{"compound": "SrMgZnGa2", "space_group": "I-4m2", "system": "(100) surface, 8.7 Å film", "method": "HSE", "theoretical E_gap [eV]": 0.0}
{"compound": "CaMgLa2", "space_group": "P4mm", "system": "neutral La-on-Ca antisite, 32-atom cell", "method": "GGA-PBEsol", "D(E) averaged from about 0.4 eV below to about 0.4 eV above E_F [states/eV per atom]": 1.210}
{"compound": "alpha-FeMoO4", "method": "r²SCAN", "unit cell dimension a [Å]": 9.661, "b-axis length [Å]": 8.843, "unit-cell edge length c [Å]": 7.621, "experiment": "FeMoO4 (C2/m): a = 10.29, b = 9.37, c = 7.1 Å (nanostructure, powder X-ray diffraction, on the paper's own axes)"}
{"compound": "ordered Mg2.5Zn0.5Ag2", "space_group": "P4/mmm", "system": "neutral Mg-site vacancy (VMg) (site 3 of 3), 40-atom cell", "method": "BEEF-vdW", "D(E) averaged from about 0.4 eV below to about 0.4 eV above E_F [states/eV per atom]": 0.289}
{"compound": "ZrV2SnSe8", "space_group": "C2", "system": "2D sheet, 2 layers", "method": "rVV10", "workfunction [eV]": 5.6}
{"compound": "(100) Mn2CrGeN surface", "space_group": "I4/mcm", "system": "5.2 Å film", "method": "HSE", "theoretical E_gap [eV]": 0.0}
{"compound": "(311) α-Li2O surface", "system": "13.8 Å film", "method": "HSE", "theoretical minimum direct band gap [eV]": 4.203}
{"compound": "Zr3PdZn2", "space_group": "P4/mmm", "system": "neutral Pd-site vacancy (VPd), 24-atom cell", "method": "HSE", "D(E) averaged from about 0.4 eV below to about 0.4 eV above E_F [states/eV per atom]": 0.635}